r2SCAN+U run on Sr2MnRuO6 (No. 87) finished: average volume per atom = 12.0 Å3/atom
r2SCAN+rVV10 run on RbAg2NbS4 (Ama2) finished: average volume per atom = 27.0 Å3/atom
r²SCAN run on NaPtSb (P213) finished: average volume per atom = 25.9 Å3/atom
r2SCAN+D4 run on La(OH)3·H2O (No. 31) finished: average volume per atom = 8.8 Å3/atom
r2SCAN+rVV10 run on Ti2AsTe2 (No. 164) finished: average volume per atom = 23.3 Å3/atom
PBE run on IrSbTe (No. 198), without spin polarization finished: average volume per atom = 22.7 Å3/atom
r²SCAN run on Cu2MnFeS4 (No. 31) finished: average volume per atom = 18.6 Å3/atom
HSE06 run on CsCoFeO4 (No. 146) finished: average volume per atom = 19.8 Å3/atom
r²SCAN run on VN (P63/mmc) finished: average volume per atom = 8.5 Å3/atom; vs experiment: VN (Fm-3m): volume = 8.79 Å³/atom (diffraction)
r²SCAN run on Rb2HgS2 (No. 139) finished: average volume per atom = 38.0 Å3/atom
r²SCAN run on Bi3O4F (No. 13) finished: average volume per atom = 18.1 Å3/atom
PBE run on Y2CoAg (No. 225) finished: average volume per atom = 21.5 Å3/atom
r²SCAN run on NdH(BH4)2 (No. 8) finished: average volume per atom = 10.5 Å3/atom
r2SCAN+U run on orthorhombic Ni3(AsO4)2 finished: average volume per atom = 10.5 Å3/atom; vs experiment: volume = 10.51 Å³/atom (diffraction)
r²SCAN run on K2SnTe5 (No. 140) finished: average volume per atom = 41.7 Å3/atom
r²SCAN run on KZnMnF6 (No. 70) finished: average volume per atom = 13.8 Å3/atom
r2SCAN+rVV10 run on PtSi2As2 (P21) finished: average volume per atom = 18.1 Å3/atom
r2SCAN+rVV10 run on BaGa4Te5 (No. 12) finished: average volume per atom = 35.2 Å3/atom
r2SCAN+U run on Ni6CoO7 (No. 160) finished: average volume per atom = 9.5 Å3/atom
r2SCAN+rVV10 run on CsNaCu2Se4 (No. 113) finished: average volume per atom = 25.9 Å3/atom
r²SCAN run on Ca2LaCu6 (P6/mmm) finished: average volume per atom = 19.9 Å3/atom
PBE run on Rb2IrF6 (No. 164) finished: average volume per atom = 17.7 Å3/atom; vs experiment: volume = 16.45 Å³/atom (296 K, diffraction)
r²SCAN run on AgGaSiTe4 (No. 82) finished: average volume per atom = 31.1 Å3/atom
r2SCAN+U run on LiBiFe2O6 (No. 43) finished: average volume per atom = 11.8 Å3/atom